According to PBE0@PBE, a 2D sheet of beta-gallium selenide [P6₃/mmc] (layer count 3) has a calculated smallest direct gap of 2.673 eV. When bulk GaSe (P63/mmc) is measured, the smallest direct gap is 1.97 eV (powder, diffuse reflectance).

At the WC level, a (11-20)-oriented surface of Ca₂SeTe [R3m] (4.7 Å thin film) shows a calculated smallest direct gap of 2.690 eV.

At the PBE0@PBE level, CdZrCSe [P3m1] shows a calculated smallest direct gap of 2.314 eV.

At the HSE03 level, a 2D sheet of MoAsF [R3m] (layer count 3) shows a calculated smallest direct gap of 1.230 eV.

According to HSE06@PBE, a (001)-oriented surface of sodium sulfate (V) (9.4 Å thin film) has a calculated smallest direct gap of 6.410 eV.

At the hybrid DFT (HSE06) level, a sheet of Hf4TiSnS12 [P-1] (1 layer) shows a calculated smallest direct gap of 1.422 eV.

At the DFT (LDA) level, low quartz (silica) shows a calculated smallest direct gap of 5.920 eV. In experiments on SiO2 (P42/mnm), the optical gap is 8.75 eV (single crystal, 290 K, optical absorption threshold).

At the PBE+D3(BJ) level, the (110) surface of Si2N2O [Cmc21] (18.9 Å film) shows a calculated smallest direct gap of 3.924 eV.

According to DFT (r2SCAN), Pb2SnSe3 [I4/mmm] has a calculated smallest direct gap of 0.178 eV. In experiments on Pb2SnSe3 (alloy, Fm-3m), the band gap is 0.1 eV (film, doped, 2 K, infrared Landau-level magneto-spectroscopy).

According to HSE06@PBE, the (0001) surface of β-Ge3N4 [P63/m] (4.7 Å film) has a calculated smallest direct gap of 1.272 eV.

According to HSE06@PBE, LiGaS2 [I-42d] has a calculated smallest direct gap of 3.843 eV. Experiment gives LiGaS2 (Pna21) a band gap of 4.15 eV.

According to HSE06@PBE, a (11-20)-oriented surface of Li₂TaNbO₆ [R-3] (10.3 Å thin film) has a calculated smallest direct gap of 5.151 eV.

At the PW91 level, the (100) surface of In2GaAs3 [I-4m2] (8.4 Å film) shows a calculated smallest direct gap of 0.856 eV.

At the DFT (r2SCAN) level, a 2D sheet of Hf₂S₂SeTe [Pm] (1-layer) shows a calculated smallest direct gap of 0.439 eV.

At the HSEsol level, a (100)-oriented surface of In₂AlAs₃ [I-4m2] (8.4 Å thin film) shows a calculated smallest direct gap of 1.715 eV.

According to PBE0@PBE, a (010)-oriented surface of InI (indium(I) iodide) [Cmcm] (12.5 Å thin film) has a calculated smallest direct gap of 2.606 eV.